In$_{2}$S$_{2}$Te (No. 139) was studied in AM05+SOC, where its electronic density of states near the Fermi level (within about 0.2 eV) equals 0.758 states/eV per atom.
Within PET-OMat-S (machine-learned potential), RuPtAgAl (No. 131) is found to have a relative energy vs. F$\bar{4}$3m ordering of 0.947 meV/atom.
Within PET-OMat-S (machine-learned potential), Sn$_{2}$GeTe$_{3}$ (No. 164) (-0.8% isotropic strain within the (10$\bar{1}$0) plane) is found to have a volume per atom of 30.6 Å³/atom.
Within DFT (PBE), AgCuMn$_{2}$As$_{2}$ (No. 6) is found to have a unit-cell edge length a of 7.154 Å, a unit-cell parameter b of 3.626 Å, a lattice parameter c of 7.908 Å, a theoretical density of 7.422 g/cm³, an average nearest-neighbor distance of 2.497 Å and a β angle of the conventional unit cell of 109.9 degrees.
Li$_{2}$HfMoO$_{6}$ (No. 146) was studied in PET-OMAD-S (machine-learned potential), where its lowest optical phonon frequency at Γ (imaginary shown as negative) equals 142.6 cm⁻¹.
MnAg (R-3m) was studied in DFT-LDA (remark: not the ground state), where its magnetic moment per atom equals 1.82 μB/atom.
Within PBE+D3(BJ), FeTaS$_{4}$ (No. 187) (-1.5% isotropic strain within the (0001) plane) is found to have an ε$_{⊥}$ (normal to the (0001) plane) of 0.795 %.
Within Stillinger-Weber (force field), CdZnSe2 (Pmc21) (on the lattice of CdZnS2) is found to have an arithmetic mean of the Voigt and Reuss shear moduli of 38.91 GPa, a VRH Young's modulus of 103.2 GPa, a VRH Poisson's ratio of 0.326, a longitudinal sound velocity v$_{l}$ (polycrystalline) of 4.896 km/s, a polycrystalline transverse sound velocity of 2.488 km/s and a θ$_{D}$^el of 295.5 K.
Within DFT (PBE), ordered W$_{0.25}$Mo$_{0.75}$N (No. 187) (shear strain of +2.25% between the [11$\bar{2}$0] and [1$\bar{1}$00] directions) is found to have an electronic density of states near the Fermi level (within about 0.2 eV) of 0.371 states/eV per atom, an elastic strain energy of 3.298 meV/atom and a shear stress of 4.611 GPa.
C$_{7}$Si (No. 156) was studied in MACE-MPA-0+D3(BJ) (machine-learned potential), where its heat of formation equals 0.32 eV/atom.
grattarolaite (Fe3PO7) (R3m) (+2.4% biaxial strain in the (0001) plane, other dimensions held) was studied in DFT-LDA (remark: not the ground state), where its maximum local spin moment equals 4.159 μB. Experiment gives unstrained Fe3PO7 (rhombohedral, non-centrosymmetric, R3m) an ordered moment of 4.3 μB (powder, for Fe).
Within DFT (PBE), MnRuCo$_{2}$Si$_{2}$ (No. 164) is found to have a magnetic moment per atom of 0.83 μB/atom.
LiOH (P4/nmm) was studied in r²SCAN+D4, where its volume per atom equals 8.5 Å³/atom. Experiment gives it a volume of 9.08 Å³/atom (diffraction).
InBP$_{2}$ (No. 115) (+1.5% isotropic strain within the (001) plane) was studied in WC, where its calculated E$_{g}$ equals 0.00 eV.
Hf (Fm-3m) was studied in PET-OMat-S (machine-learned potential), where its volume per atom equals 22.4 Å³/atom. Experimentally, Hf (P63/mmc) has a volume of 22.35 Å³/atom (diffraction).
GdCrGe3 (P63/mmc) was studied in DFT (PBEsol), where its volume per atom equals 17.5 Å³/atom.
ordered AlP$_{0.5}$Sb$_{0.5}$ (No. 160) (at a pressure of 2 GPa) was studied in LAK, where its lowest optical phonon frequency at Γ (imaginary shown as negative) equals 88.44 cm⁻¹.
monoclinic ZrO2 (P21/c) was studied in DFT (r2SCAN) (remark: doubtful: it includes the strain energy of another functional's geometry), where its energy difference ΔE with respect to the fluorite structure equals -56.35 meV/atom.
Within r²SCAN+rVV10, TaC (tantalum monocarbide) (No. 194) (B4-type starting model) is found to have an electronic density of states near the Fermi level (within about 0.2 eV) of 0.397 states/eV per atom, a mean carrier speed at the Fermi energy of 6.607 10⁵ m/s and a relative energy (rocksalt phase = 0) of 185.8 meV/atom.
NaInOS (No. 25) was studied in DFT (PBE), where its volume per atom equals 21.2 Å³/atom.
WSe3 (P4/mbm) was studied in DFT (PBEsol), where its theoretical density equals 4.943 g/cm³, its average nearest-neighbor distance equals 2.297 Å, its unit-cell edge length a equals 11.97 Å, its lattice parameter c equals 3.944 Å and its average distance from the Se site to its first coordination shell equals 2.843 Å.
ordered Hf$_{0.25}$Zr$_{0.75}$O$_{2}$ (No. 21) was studied in DFT (PBE) (remark: without LO-TO splitting), where its highest phonon wavenumber at q = 0 (without LO–TO splitting) equals 766 cm⁻¹.
B$_{4}$N$_{3}$P (No. 8) was studied in GFN1-xTB (tight binding), where its electron band mass equals 1.96 m₀.
Within DFT (PBEsol), SrCaFeBiO$_{6}$ (No. 216) (lattice fixed to that of BaCaFeBiO$_{6}$) is found to have an average nearest-neighbor distance of 2.115 Å and a mean bond length between the Sr site and its 12 nearest neighbours of 2.887 Å.